Simulation summary

K2MgMo3O8 [R3m] by r2SCAN meta-GGA → mass per unit volume 4.48 g/cc, E_coh 5.28 eV per atom
Pr2PdSn6 [Cmmm], (151) surface by r2SCAN meta-GGA → vacuum work function 3.99 eV
Co5LaSi3 [Cmcm, orthorhombic] by r2SCAN meta-GGA → energy cost of the most favourable interchange of two atoms of different species 1.81 eV
CaSnO3 [Pnma] by G₀W₀@r2SCAN → calculated E_g^G₀W₀ 4.88 eV [measured: band gap 4.4 eV (powder, diffuse reflectance)]
Ba4OZn2 [P4/mmm, tetragonal] by r2SCAN meta-GGA → mean atomic volume 33.3 Å^3/atom
Mo2Pd [C2/m, monoclinic] by r2SCAN meta-GGA → modulus of rigidity 87 GPa, tensile modulus 232 GPa
BiCa2Fe2KLa2O12Ti [P-1, triclinic] by r2SCAN meta-GGA → ΔE_f -2.72 eV per atom
Li3Ta8Co8Ga3Sn5 [R3m] by r2SCAN meta-GGA → bulk modulus 175 GPa
Ca3N3Th [Pm-3m, cubic] by r2SCAN+rVV10 → bulk modulus 112 GPa
CuLi2P [P6_3/mmc, hexagonal] by HSE06 hybrid DFT → mean atomic volume 13.5 Å^3/atom [measured: volume 13.67 Å³/atom (150 K, diffraction)]
K3Se14Sn4Y15 [P-1, triclinic] by r2SCAN meta-GGA → ΔE_f -1.80 eV per atom
Hf3Cu2Sn [P4/nmm] by r2SCAN meta-GGA → mean atomic volume 19.3 Å^3/atom
AlB2Fe2 [P4/mbm, tetragonal] by r2SCAN meta-GGA → ΔE_f -0.32 eV per atom
copper(I) chromite [R-3m, rhombohedral] by r2SCAN+U → net magnetization 0.00 μB/atom
Ca3O4Zn [I-43m, cubic] by r2SCAN meta-GGA → bulk modulus 127 GPa
HfO6Zr2 (31-1) [P2_1/c, monoclinic] by r2SCAN meta-GGA → ionization potential (IP) 6.81 eV
CaRuSb [P4/nmm] by r2SCAN meta-GGA → mean atomic volume 22.9 Å^3/atom
BCoNi2 (122) [Pnma, orthorhombic] by r2SCAN meta-GGA → vacuum work function 4.82 eV
Ge30MgTcTe32 [Cm, monoclinic] by r2SCAN+rVV10 → calculated band gap 0.35 eV
B9In4N13 [P-6m2, hexagonal] by r2SCAN meta-GGA → calculated band gap 0.22 eV
aluminium thiophosphate [P-42c, tetragonal] by HSE06 hybrid DFT → ΔE_f -0.69 eV per atom
Cs2NdS4Sc [P2/c, monoclinic] by r2SCAN+rVV10 → mean atomic volume 28.2 Å^3/atom
ordered CoSe0.375S1.625 [R3, rhombohedral] by r2SCAN meta-GGA → ΔE_f -0.42 eV per atom
Ti2CBi [R-3m] by r2SCAN meta-GGA (remark: the magnetic order is undecided) → net magnetization 0.07 μB/atom
Ti3O [P312] by r2SCAN meta-GGA → elongation of the Wulff shape 1, degree of flatness of the equilibrium particle shape 1.07, fractional area of the dominant set of symmetry-equivalent faces on the Wulff polyhedron 50 %, weighted surface energy of the Wulff shape 2.08 J/m2, E_form (5 nm NP) -1.294 eV per atom, Wulff shape sphericity Ψ 0.93
BeNi2Ta (11-20) [P6_3/mmc, hexagonal], NM calculation by GGA-PBEsol → vacuum work function 4.85 eV
O8ScTi3 [P-1, triclinic] by r2SCAN+U → bulk modulus 162 GPa
KTl7U2O10 [Pm] by r2SCAN meta-GGA → modulus of rigidity 19 GPa, tensile modulus 49 GPa
LaNi8PrRu2 (100) [Pmm2, orthorhombic] by r2SCAN meta-GGA → surface energy 1.72 J/m2
Cu2MoTe4 [I-43m, cubic], neutral missing copper atom, Cu-rich conditions by r2SCAN meta-GGA → defect formation enthalpy ΔH_f 1.16 eV
LaN5Ti3V [Pmmn, orthorhombic] by r2SCAN meta-GGA → largest atom-resolved magnetic moment 0.91 μ_B, magnetization 0.00 T, absolute DOS spin polarization at E_F 0.00 %, E(lowest non-FM order) − E(FM) -56 meV per magnetic atom
GaNi2Si3 [P-4m2, tetragonal] by r2SCAN meta-GGA → ΔE_f -0.38 eV per atom